Computed values

With SevenNet-l3i5 (machine-learned potential), we obtain for SrZrCo4Ge4 in C2/m a cell volume per atom of 15.9 Å³ per atom.
Calculations on InAuCuSn in P3m1 with MACE-MPA-0 (machine-learned potential) yield a cell volume per atom of 21.3 Å³ per atom.
With SevenNet-0 (machine-learned potential), we obtain for Pb2AlNbO6 in P4/mmm a cell volume per atom of 12.7 Å³ per atom.
With PBEsol, we obtain for ordered Ge0.25Si0.75O2 in P3 a cell volume per atom of 16.3 Å³ per atom.
With PBEsol, we obtain for ordered Hf0.75Zr0.25C in P4/mmm a cell volume per atom of 12.3 Å³ per atom.
Calculations on Ni20B6Sn3 in Fm-3m (uniaxially strained by -3% along [111]) with r2SCAN yield a cell volume per atom of 10.1 Å³ per atom. In experiments on unstrained Ni20B6Sn3 (Fm-3m), the volume is 10.26 Å³/atom (diffraction).
With PBEsol, we obtain for SnZn4SeTe4 in Cm a cell volume per atom of 26.0 Å³ per atom.
With MACE-MPA-0+D3(BJ) (machine-learned potential), we obtain for AgScO2 in I41/amd a cell volume per atom of 12.5 Å³ per atom.
With PBE, we obtain for CuAu-ordered GaP0.5As0.5 (uniaxially strained by -0.5% along [001]) a cell volume per atom of 22.5 Å³ per atom.
Calculations on Cu2OSe in P-6m2 with PBE+U yield a cell volume per atom of 13.4 Å³ per atom.
Calculations on YLu3Ni4Sb4 in P-43m (at p = 12 GPa) with r²SCAN+rVV10 yield a cell volume per atom of 18.4 Å³ per atom.
Calculations on Si2GeO6 in C222 (+1.5% biaxial strain parallel to (100)) with CHGNet 0.3.0 (machine-learned potential) yield a cell volume per atom of 15.1 Å³ per atom.